## fcc Cu
WC+SOC results
theoretical energy gap: 0.00 eV
experiment: band gap = 0 eV (a metal, no gap)

## ScSbSe2Te, ultrathin sheet, bilayer, parallel stacking, Te above subsurface Se
DFT-LDA results
remark: doubtful
ionization potential: 4.10 eV

## Sc2ZrAs2SeS [Pmm2], 2:2 superlattice
GGA-PBEsol results
average bond length from Se to its 4 closest atoms: 2.676 Å

## WS2, ultrathin sheet
GGA-PBE results
ionization potential: 5.70 eV

## MoS2, ultrathin sheet, bilayer, one layer rotated by 180°, S directly above Mo
rev-vdW-DF2 results
ionization potential: 5.63 eV

## NbWSeSTe2 [P3m1], 1 + 1 superlattice
PBE+D3(BJ) results
enthalpy of formation: -0.54 eV per atom

## CoPtNi [P3m1]
GGA-PBE results
remark: doubtful: it includes the strain energy of another functional's geometry
enthalpy of formation: 0.02 eV per atom

## Ag2Cu4SnAu [P3m1], 1:1 superlattice
PET-OMAD-S (machine-learned potential) results
isotropic shear modulus μ (Hill approximation): 27.74 GPa
modulus of elasticity (Hill average): 77.00 GPa
elastic constant C11: 147.4 GPa
elastic constant C12: 108.4 GPa
elastic constant C13: 87.69 GPa
elastic constant C33: 169.1 GPa

## 1T-TiSeS [P3m1], 1 + 1 superlattice
DFT-LDA results
remark: doubtful
density of states within about 0.4 eV of the Fermi energy: 0.282 states/eV per atom

## FeSeS [P2_12_12], 2:2 superlattice
GGA-PBEsol results
remark: doubtful
hole effective mass mh* harmonically averaged over directions: 2.047 m_e

## AuAgInSn [Pmm2], 1:1 superlattice
GGA-PBEsol results
D_calc: 10.13 g/cc
mean nearest-neighbour distance: 2.810 Å
a: 4.215 Å
lattice parameter b: 5.594 Å
unit cell dimension c: 7.483 Å
average bond length from Sn to its 6 closest atoms: 2.835 Å

## ordered Mg0.5Cd0.5Te [P-4m2]
GGA-PBE results
theoretical energy gap: 1.53 eV

## Y2Nb2N4SeS [P-6m2], 1 + 1 superlattice
GGA-PBE results
theoretical energy gap: 0.00 eV

## Ni4GaGeAl2 [P4/mmm], 1:1 superlattice
MACE-MPA-0 (machine-learned potential) results
remark: doubtful: it relaxed to a cell whose proportions differ from the given one's by over 8%
isotropic shear modulus μ (Hill approximation): 36.62 GPa
modulus of elasticity (Hill average): 102.0 GPa
elastic constant C11: 233.7 GPa
elastic constant C12: 83.54 GPa
elastic constant C13: 156.9 GPa
elastic constant C33: 173.6 GPa

## ordered CdTe0.5Se0.5 [P4/nmm], 2:2 superlattice
GGA-PBE results
average volume per atom: 26.4 Å3/atom

## ordered In0.5Ga0.5Se, ultrathin sheet
HSEsol results
remark: doubtful
ionization potential: 6.63 eV

## bcc Fe
RPBE results
net magnetization: 2.10 μB/atom
experiment: saturation moment per atom = 2.221 μB (0 K)

## GaN [P63/mmc]
GLLB-SC results
theoretical energy gap: 2.16 eV
experiment: GaN (wurtzite, P63mc): band gap = 3.39 eV (298 K)

## NaInSe2 [I-42d]
GGA-PBEsol results
hole effective mass mh* harmonically averaged over directions: 0.469 m_e

## WSeTe, ultrathin sheet
HSE06@PBE results
remark: doubtful
electron affinity χ: 3.52 eV

## HfSTe, ultrathin sheet, 2L, θ = 180°, Te atop Te
GGA-PBEsol results
density of states within about 0.2 eV of the Fermi energy: 0.240 states/eV per atom

## chalcopyrite CuAlSe2 [I-42d]
GGA-PBE results
average volume per atom: 22.2 Å3/atom
experiment: volume = 21.54 Å³/atom (diffraction)

## CoNiAgCuSn4 [Pm], 2 + 2 superlattice
PET-OMat-S (machine-learned potential) results
enthalpy of formation: -0.06 eV per atom

## MnNi3Al2Zn2 [P4mm], 2 + 2 superlattice
r²SCAN results
net magnetization: 0.36 μB/atom

## ordered Al0.5Ga0.5As [P3m1], 2:2 superlattice
GGA-PBEsol results
isotropic shear modulus μ (Hill approximation): 39.36 GPa
modulus of elasticity (Hill average): 99.79 GPa

## LaLuTa2O8 [C2], 1:1 superlattice
HSE06@PBE results
theoretical energy gap: 5.90 eV

## NbMoTiVSi4 [Pmm2], 2:2 superlattice
GGA-PBEsol results
D_calc: 5.767 g/cc
mean nearest-neighbour distance: 2.557 Å
a: 3.089 Å
lattice parameter b: 7.862 Å
unit cell dimension c: 9.484 Å
average bond length from Nb to its 10 closest atoms: 2.726 Å

## RbLaHf2O6 [Amm2]
GGA-PBE results
D_calc: 7.882 g/cc
mean nearest-neighbour distance: 2.201 Å
a: 8.311 Å
lattice parameter b: 5.842 Å
unit cell dimension c: 5.879 Å
average bond length from Hf to its 6 closest atoms: 2.088 Å

## AuCuSn2 [Pmma]
GGA-PBE results
a: 5.446 Å
lattice parameter b: 4.223 Å
unit cell dimension c: 7.546 Å
D_calc: 9.529 g/cc
mean nearest-neighbour distance: 2.722 Å
average bond length from Au to its 8 closest atoms: 2.868 Å

## In2Al2PNSb2 [P3m1], 2:2 superlattice
SevenNet-0 (machine-learned potential) results
enthalpy of formation: -0.09 eV per atom

## CuAgIn5Sn [P4mm], 1:1 superlattice
r²SCAN results
average volume per atom: 22.7 Å3/atom

## ScAlB2N4 [P3m1], 2:2 superlattice
GGA-PBEsol results
hole effective mass mh* harmonically averaged over directions: 0.971 m_e